Calculated properties

Experiment gives ZrSi (Pnma) a volume of 17.41 Å³/atom (diffraction). When α-ZrSi is calculated with optB88-vdW, the V/N is 17.8 A^3/atom. We ran SevenNet-0 (machine-learned potential) on CsHF2 (I4/mcm, No. 140) and found that its V/N is 19.3 A^3/atom. When ordered Ga0.6Al0.4P (Cm, No. 8) is calculated with DFT (LDA), the V/N is 19.9 A^3/atom. We ran PET-OMat-S (machine-learned potential) on β-Ge3N4 (P63/m) and found that its V/N is 12.7 A^3/atom. When Pb3Se2Te (P21/m, No. 11) is calculated with DFT-PBEsol, the V/N is 30.0 A^3/atom. We ran PW91 on Li2SnN2 (P-3m1, No. 164) and found that its V/N is 10.6 A^3/atom. When Ga3AlAsP2Sb (Cm, No. 8) is calculated with DFT-PBEsol, the V/N is 23.1 A^3/atom. Measurements on BaMg2 (P63/mmc) find a volume of 34.04 Å³/atom (293 K, diffraction). We ran DFT (LDA) on BaMg2 (P63/mmc, No. 194) and found that its V/N is 30.9 A^3/atom. We ran DFT (LDA) on MgCd4ZnS6 (Pm, No. 6) and found that its V/N is 22.7 A^3/atom. When ZnBi2O6 (P42/mnm) is calculated with DFT-PBE, the V/N is 13.5 A^3/atom. When Y3AlN4 (R-3m, No. 166) is calculated with PET-OMat-S+D3(BJ) (machine-learned potential), the V/N is 12.8 A^3/atom. Experiment gives Na2Se (Fm-3m) a volume of 26.31 Å³/atom (diffraction). When antifluorite Na2Se is calculated with DFT-PBEsol, the V/N is 25.8 A^3/atom. When Mn3Sn (P63/mmc) is calculated with DFT-PBEsol, the V/N is 13.2 A^3/atom. We ran DFT-PBE on FeNi2 (I4/mmm) and found that its V/N is 11.2 A^3/atom. We ran DFT (r2SCAN) on Lu5Sc3Te (P-62m) and found that its V/N is 27.0 A^3/atom. When Tl3Zn (Imm2, No. 44) is calculated with DFT-PBEsol, the V/N is 25.9 A^3/atom. Measurements on CsCdCl3 (Pm-3m) find a volume of 28.12 Å³/atom (diffraction). We ran PET-OMat-S (machine-learned potential) on cubic CsCdCl3 and found that its V/N is 30.3 A^3/atom. When ordered Zr0.2Ti0.8N (I4/m, No. 87) is calculated with DFT-PBEsol, the V/N is 9.9 A^3/atom. When TiVO4 (I-4m2, No. 119) is calculated with SevenNet-l3i5 (machine-learned potential), the V/N is 11.6 A^3/atom. We ran MACE-MPA-0 (machine-learned potential) on TiVMnCo (P4mm, No. 99) and found that its V/N is 12.5 A^3/atom. We ran PET-OMat-S (machine-learned potential) on Ti3NbAl2C2 (P3m1, No. 156) and found that its V/N is 14.2 A^3/atom. When ordered Mg0.5Cd0.5Te (P3m1, No. 156) is calculated with DFT-PBEsol, the V/N is 33.8 A^3/atom. When Ba2PbO4 (I4/mmm) is measured, the volume is 17.53 Å³/atom (diffraction). We ran DFT-PBE on Ruddlesden-Popper Ba2PbO4 (I4/mmm) and found that its V/N is 18.3 A^3/atom. When Sn4S2Te5Se (Pm, No. 6) is calculated with PBE+D3(BJ), the V/N is 27.4 A^3/atom.